Computed values

SnTe [P6_3mc, No. 186] | LDA | volume 31.2 A^3/atom [observed: SnTe (Fm-3m): volume 31.55 Å³/atom (diffraction)]
ordered CGe0.5Si4.5 [P3m1, No. 156] | HSE06 | electronic density of states near the Fermi level (within about 0.4 eV) 0.044 states/eV per atom | GH 76.45 GPa | Hill Young's modulus EH 186.5 GPa | C11 205.8 GPa | C12 55.73 GPa | C13 46.59 GPa
TaNb2C [P6_3/mmc, No. 194] | r²SCAN | electronic density of states near the Fermi level (within about 0.2 eV) 0.935 states/eV per atom
CdNiSnSe4 [I-4, No. 82] | PBEsol+SOC (remark: not the ground state) | electronic density of states near the Fermi level (within about 0.2 eV) 0.647 states/eV per atom | largest local spin magnetic moment μ_spin 1.076 Bohr magnetons | largest magnitude of the atomic orbital moment μL 0.131 Bohr magnetons
B2Al4P5As [P3m1], +1.5% biaxial strain in the (0001) plane, other dimensions held | HSE06 | theoretical electronic band gap 1.36 eV
SrLaAg2Ge2 [P-3m1, No. 164] | HSE06 | K0 55 GPa
elpasolite K2LiAlH6, (001)-plane biaxial strain: +1.6%, cell clamped out of plane | r²SCAN | elastic strain energy 1.343 meV/atom | ⟨σ∥⟩ (tension positive) 1.096 GPa
Rb2CaCl2I2 [I4/mmm, No. 139] | PBEsol | conduction-band effective mass 0.33 m₀